Simulation summary

Within r2SCAN+rVV10, YSeBr (Pmmn) is found to have a principal EFG component Vzz at the Y site of -1.51 ×10²¹ V/m², an electric field gradient asymmetry η at the yttrium nucleus of 0.50, a principal EFG component Vzz at the Se site of 2.22 ×10²¹ V/m², an electric field gradient asymmetry η at the selenium nucleus of 0.39, a principal EFG component Vzz at the Br site of -9.05 ×10²¹ V/m² and an electric field gradient asymmetry η at the bromine nucleus of 0.35. Ag₃CuF₆ (R3̄) was studied in r²SCAN (remark: elastically unstable), where its C11 equals 76.2 GPa, its C12 equals 69.0 GPa, its C13 equals 56.8 GPa, its C33 equals 52.6 GPa, its C44 equals 0.4 GPa and its C14 equals -1.5 GPa. Within r2SCAN+rVV10, Ba4BiAsO (Cmcm) is found to have an electron band mass of 0.27 m₀. Within r²SCAN, Ba₃Sr₂Ga₂ (C2/m) is found to have a net magnetic moment μ of 0.0 Bohr magnetons per atom. ScZrCoZn (P4mm) was studied in r²SCAN, where its atomic volume equals 17 Å3/atom. NbFe6Ge6 (P6/mmm) was studied in r²SCAN, where its ε2^inter(3 eV) equals 18 and its ε2^inter(5 eV) equals 13. Within r2SCAN+rVV10, SnGe₂Br₆ (P3̄m1) is found to have a mh (∥ ab) of 3.9 m₀ and a m*h,∥c of 32 m₀. Y₅Sc₂ (C2/c) was studied in r²SCAN, where its on-site magnetic moment m_Sc equals 0.52 μ_B. Within r2SCAN+rVV10 shifted to the HSE06 gap, Y₆NiI₁₀ (P1̄) is found to have a calculated blueshift of the absorption onset from the bandgap of 0.12 eV, an E_onset (direct absorption, α = 10/μm) of 1.18 eV, an optical absorption coefficient for vertical transitions at a wavelength of 589 nm of 1.6 per μm and a photovoltaic efficiency limit of a 0.5 μm film from direct optical transitions of 25.5 %. Within r2SCAN+rVV10, As₅Te₇I (Cm) is found to have a G-modulus of 16.1 GPa, a modulus of elasticity in tension of 39.0 GPa, a Poisson's ratio of 0.21, a mass per unit volume of 5.86 g cm⁻³, a modulus of hydrostatic compression of 19.8 GPa and a universal anisotropy index A^U of 1.6. Within HSE, TiV₂Se₄ (C2/m) is found to have a calculated smallest valence-to-conduction band separation at the same k-point of 0.69 eV. Rb2IrO2F4 (C2/m) was studied in r²SCAN, where its electron band mass equals 43.00 m₀. Within r²SCAN, WCrB2 (I-4m2) is found to have a N(EF) of 0.27 per eV per atom. Mg₂Al₂Se₅ (P3̄m1) was studied in r2SCAN+rVV10, where its principal EFG component Vzz at the Mg site equals -0.028 ×10²¹ V/m², its electric field gradient asymmetry η at the magnesium nucleus equals 0.00, its Mg quadrupolar coupling constant CQ (absolute value) equals 0.136 MHz, its maximum magnesium nuclear quadrupole resonance (NQR) frequency equals 0.041 MHz, its principal EFG component Vzz at the Al site equals -2.32 ×10²¹ V/m² and its electric field gradient asymmetry η at the aluminum nucleus equals 0.00. RhPt2Ga8 (C2/m) was studied in r²SCAN, where its colour parameter L* equals 79, its CIELAB a* equals 0.00, its colour coordinate b* equals 2 and its C* equals 2. LaCo₂Al₉ (I4₁/amd) was studied in r²SCAN, where its ε2^inter(3 eV) equals 19 and its ε2^inter(5 eV) equals 9.1. Within r2SCAN+rVV10, Sb-121 Moessbauer spectrometry of BaGaSbF (P4/nmm) is found to have an isomeric shift of Sb referred to InSb of 0.12 mm/s, an e²qQ for Sb of 6.84 mm/s, a principal EFG component Vzz at the Sb site of -15.6 ×10²¹ V/m² and an electric field gradient asymmetry η at the antimony nucleus of 0.00. Zr₂TiIr₉ (P4/mmm) was studied in r²SCAN, where its N(EF) equals 0.68 per eV per atom. Within r²SCAN, UO2(SeO4) (P21/c) is found to have an atomic volume of 16 Å3/atom. When it is measured, the volume is 15.43 Å³/atom (diffraction). Within r²SCAN, KGeNbO5 (C2/c) is found to have a formation energy from the elements of -2.4 eV per atom. NaAgMnCl6 (C2) was studied in HSE, where its largest magnitude of the magnetisation integrated over one Mn-centred atomic sphere equals 3.73 μ_B and its largest magnitude of the magnetisation integrated over one Ag-centred atomic sphere equals 0.42 μ_B. C₆H₈N₂ (P2₁/c) was studied in r2SCAN+rVV10, where its atomic volume equals 8 Å3/atom. As measured, it has a volume of 9.10 Å³/atom (20 K, diffraction). Within r²SCAN, Ti₄CuZn₅ (P4/mmm) (remark: metallic, and in good metals electrons carry most of the heat) is found to have a K/μ of 1.73, a longitudinal wave speed cL of 5.65 km/s, a transverse sound velocity of 3.23 km/s, an average sound velocity of 3.59 km/s, a characteristic Debye temperature Θ of 435 K and a minimum lattice contribution to the thermal conductivity of 1.1 W m⁻¹ K⁻¹. In₅Bi₃ (Cmmm) was studied in r2SCAN+rVV10, where its ωp equals 6.90 eV, its Fermi velocity vF (rms) equals 10.0 ×10⁵ m/s, its ρ0λ product equals 11.1 ×10⁻¹⁶ Ω m², its minimum plasma frequency equals 6.14 eV, its largest principal plasma frequency equals 7.43 eV and its ρλ product along the best axis equals 9.46 ×10⁻¹⁶ Ω m². RbBaCoH₆ (F4̄3m) was studied in HSE, where its calculated smallest valence-to-conduction band separation at the same k-point equals 4.30 eV and its calculated band gap with SOC equals 4.19 eV. Ba₃(BH₄)₃(BO₃) (Cmc2₁) was studied in HSE, where its calculated energy gap equals 5.4 eV. RbTlAu₂I₄ (I222) was studied in r2SCAN+rVV10 shifted to the HSE06 gap, where its refractive index along the a axis at 589 nm equals 2.51, its RI at 589 nm (along b) equals 2.47 and its refractive index n in the crystallographic c direction at λ = 589 nm equals 2.25. Within r²SCAN, SrYPd₂P₂ (P3̄m1) is found to have a principal EFG component Vzz at the Sr site of -3.28 ×10²¹ V/m², an electric field gradient asymmetry η at the strontium nucleus of 0.00, a Sr quadrupolar coupling constant CQ (absolute value) of 24.2 MHz, a maximum strontium nuclear quadrupole resonance (NQR) frequency of 4.03 MHz, a principal EFG component Vzz at the Y site of -0.42 ×10²¹ V/m² and an electric field gradient asymmetry η at the yttrium nucleus of 0.00. AgIn17Ga11 (Cm) was studied in r²SCAN, where its N(EF) equals 0.36 per eV per atom. La₂SnO₂ (I4/mmm) was studied in HSE, where its calculated band gap with SOC equals 0.00 eV. Within r²SCAN, NbMo6Cr (Amm2) is found to have an average Bader charge of Nb of 0.66 e, an average Bader charge of Mo of -0.14 e and an average Bader charge of Cr of 0.18 e. Within r²SCAN, BaCa₂RhIn (P4/mmm) is found to have a magnetization of 0.070 T and an electron spin polarisation at εF of 4 %.